Computed values

A sheet of InGaSe2 in C2/m (1 layer) was studied in HSE06@PBE, where its ionisation energy equals 5.8 eV.
Within DFT (PBEsol), an isolated sheet of In6Te5S (remark: doubtful) is found to have an ionisation energy of 5.6 eV.
The (11-20) surface of AlYO3 in P3m1 (9.9 Å film) was studied in DFT (PBE), where its ionisation energy equals 5.9 eV.
An isolated sheet of 3R-MoSSe (3-layer stack) was studied in DFT-LDA (remark: doubtful), where its ionisation energy equals 4.0 eV.
A sheet of InGaS2 in R3m (2 layers) was studied in r²SCAN+D4 (remark: doubtful), where its ionisation energy equals 6.6 eV.
a (001)-oriented antipolar orthorhombic hafnia surface (15.1 Å thick) was studied in DFT (PBE), where its ionisation energy equals 7.2 eV.
Within DFT (PBEsol), the (010) surface of Ta2WMoN4 in Cm (6.1 Å film) is found to have an ionisation energy of 3.9 eV.
The (110) surface of zinc-blende GaP in F-43m (9.7 Å film) was studied in DFT (PBE), where its ionisation energy equals 5.3 eV. In the lab, it shows an ionisation energy of 6.01 eV ((110) face).
An isolated sheet of monoclinic BiSbS3 in No. 8 (2-layer stack) was studied in PBEsol+D3(BJ), where its ionisation energy equals 5.9 eV.
Within DFT (PBE), the (010) surface of In2GaAlP4 in Cm (6.0 Å film) is found to have an ionisation energy of 5.5 eV.
Within r²SCAN+rVV10, an isolated sheet of monoclinic MoWTe4 in No. 12 (4-layer stack) is found to have an ionisation energy of 4.9 eV.
The (11-20) surface of Y3C2I in P-3m1 (5.6 Å film) was studied in r2SCAN meta-GGA, where its ionisation energy equals 2.9 eV.